Simulation summary

formula & symmetry & case & theory & remark & result & measured \\
\hline
Ta$_{2}$Y$_{2}$BaO$_{9}$ & I4/mmm, no. 139 & at p = 4 GPa & MACE-MPA-0 (machine-learned potential) & - & mean atomic volume 14 A^3/atom & - \\
TeO2 & P212121 & - & GGA-PBE & doubtful: it relaxed to a cell whose proportions differ from the given one's by over 8% & mean atomic volume 16 A^3/atom & volume = 15.23 Å³/atom (diffraction) \\
AlRuBi$_{2}$O$_{6}$ & R$\bar{3}$, no. 148 & - & r²SCAN & - & net magnetization 0.1 Bohr magnetons per atom & - \\
ZrN & P63/mmc & - & GGA-PBEsol & - & cell parameter a 3.163 angstrom; c-axis lattice parameter 5.437 angstrom; calculated density 7.418 g/cm^3; average nearest-neighbor distance ⟨d$_{NN}$⟩ 2.277 angstrom; shortest bond length from N to its first coordination sphere 2.277 angstrom; longest N–neighbour distance in the first coordination sphere 2.277 angstrom & ZrN (Fm-3m): density = 7 g/cm³ (ceramic, true specific gravity) \\
AlRuLa$_{2}$O$_{6}$ & R$\bar{3}$, no. 148 & -1.5% [0001] uniaxial strain & GGA-PBEsol & - & average strain perpendicular to the loading direction 0.482 % & - \\
SnGeSi2O8 & P1 & -1.5% biaxial strain in the (001) plane & r²SCAN & - & cell parameter a 5.049 angstrom; lattice parameter b 5.129 angstrom; c-axis lattice parameter 9.099 angstrom; calculated density 3.189 g/cm^3; average nearest-neighbor distance ⟨d$_{NN}$⟩ 1.685 angstrom; shortest bond length from Ge to its first coordination sphere 1.740 angstrom & - \\
CsNaSe & P4/nmm, no. 129 & - & GGA-PBEsol & - & calculated E$_{gap}$ 1.4 eV & - \\
CrMoC$_{2}$ & P$\bar{3}$m1, no. 164 & - & MACE-MPA-0 (machine-learned potential) & - & arithmetic mean of the Voigt and Reuss shear moduli 195.0 GPa; Young's modulus (Voigt–Reuss–Hill average) 503.4 GPa; C$_{11}$ 626.9 GPa; C$_{12}$ 276.7 GPa; C$_{13}$ 267.1 GPa; C$_{33}$ 739.9 GPa & - \\
ordered Ba$_{0.5}$Sr$_{0.5}$HfO$_{3}$ & P4/mmm, no. 123 & (001) in-plane biaxial strain of +1.6%, no out-of-plane cell relaxation & GGA-PBE & doubtful & directionally averaged hole effective mass (harmonic mean) 1.302 m_0 & - \\
NbVNa$_{2}$O$_{6}$ & Fm$\bar{3}$m, no. 225 & - & vdW-DF & doubtful: it includes the strain energy of another functional's geometry & formation energy from the elements -2.5 eV atom⁻¹ & - \\
CaF2-type Ga$_{2}$Pt & - & - & GGA-PBEsol & - & mean atomic volume 17 A^3/atom & volume = 17.21 Å³/atom (diffraction) \\
SnSSe & P3m1, no. 156 & (0001) in-plane biaxial strain of -2.4% & rev-vdW-DF2 & - & E$_{strain}$ 11.93 meV atom⁻¹; mean in-plane stress (negative in compression) -3.316 GPa & - \\
NiCoW$_{8}$Si$_{2}$ & P422, no. 89 & (001) in-plane biaxial strain of -3% & MACE-MPA-0 (machine-learned potential) & - & mean atomic volume 14 A^3/atom & - \\
ordered InSe$_{0.25}$S$_{0.75}$ & P3m1, no. 156 & - & PBE+D3(BJ) & - & calculated minimum vertical band gap 0.649 eV & - \\
InGa3Al2N6 & Cm & - & PET-OMat-S (machine-learned potential) & - & arithmetic mean of the Voigt and Reuss shear moduli 100.9 GPa; Young's modulus (Voigt–Reuss–Hill average) 251.6 GPa & - \\
ordered GeZr$_{0.5}$Ti$_{0.5}$O$_{3}$ & P4/mmm, no. 123 & at p = 6 GPa & GGA-PBE & - & mean atomic volume 12 A^3/atom & - \\
Ga$_{2}$InSc$_{2}$Y$_{2}$N$_{7}$ & Imm2, no. 44 & - & GGA-PBE & - & directionally averaged hole effective mass (harmonic mean) 0.441 m_0 & - \\
C15 V$_{2}$Ta & Fd$\bar{3}$m, no. 227 & (001) in-plane biaxial strain of +1.2% & GGA-PBE & - & density of electronic states g(E) within roughly 0.2 eV on either side of the Fermi level 1.331 states/eV per atom; E$_{strain}$ 2.428 meV atom⁻¹; mean in-plane stress (negative in compression) 2.313 GPa & - \\
CaLaCoO4 & P212121 & - & PBE+U & - & formation energy from the elements -2.8 eV atom⁻¹ & - \\
burnt lime & - & at p = 9 GPa & r²SCAN & - & mean atomic volume 13 A^3/atom & CaO (Fm-3m) at ambient pressure: volume = 13.91 Å³/atom (diffraction) \\
ordered Mg$_{0.5}$Cd$_{0.25}$Zn$_{0.25}$O & P3m1, no. 156 & (11$\bar{2}$0) in-plane biaxial strain of +2% & HSE06@PBE & - & calculated E$_{gap}$ 2.3 eV & - \\
Y2AgGa & P4/mmm & - & GGA-PBE & - & calculated E$_{gap}$ 0.0 eV & - \\
Ga$_{6}$P$_{3}$As$_{2}$Sb & P1, no. 1 & - & r²SCAN & - & directionally averaged hole effective mass (harmonic mean) 0.177 m_0 & - \\
ordered Mg$_{0.5}$Zn$_{0.5}$O & P3m1, no. 156 & - & SCAN & doubtful: it includes the strain energy of another functional's geometry & total energy with respect to the Cm structure 0.84 meV atom⁻¹ & - \\
ordered PbTi$_{0.5}$Hf$_{0.5}$O$_{3}$ & Amm2, no. 38 & - & GGA-PBEsol & doubtful & m$_{e}$* 0.30 m_0 & - \\
NbW4 & R-3m & - & GGA-PBE & - & formation energy from the elements -0.1 eV atom⁻¹ & - \\
MoHf$_{2}$S$_{3}$Te$_{3}$ & Cm, no. 8 & - & rev-vdW-DF2 & - & formation energy from the elements -0.9 eV atom⁻¹ & - \\
Al$_{3}$PAs$_{2}$ & Cc, no. 9 & - & PET-OMAD-S (machine-learned potential) & - & compression modulus 72 GPa & - \\
L12 MnNi3 & Pm-3m & -0.75% biaxial strain in the (001) plane & GGA-PBE & - & calculated density 8.517 g/cm^3; average nearest-neighbor distance ⟨d$_{NN}$⟩ 2.503 angstrom; shortest bond length from Ni to its first coordination sphere 2.503 angstrom; longest Ni–neighbour distance in the first coordination sphere 2.523 angstrom; out-of-plane strain normal to (001) 0.825 % & - \\
InLiBr$_{4}$ & P3m1, no. 156 & - & PBE+D3(BJ) & - & formation energy from the elements -1.0 eV atom⁻¹ & - \\
In$_{2}$BaSi$_{2}$ & P4mm, no. 99 & - & PW91 & - & calculated E$_{gap}$ 0.0 eV & - \\
rhombohedral Al4C3 & R-3m & +3% uniaxial strain along [0001], other dimensions held & GGA-PBEsol & - & average nearest-neighbor distance ⟨d$_{NN}$⟩ 1.992 angstrom; shortest bond length from C to its first coordination sphere 1.960 angstrom; longest C–neighbour distance in the first coordination sphere 2.249 angstrom & - \\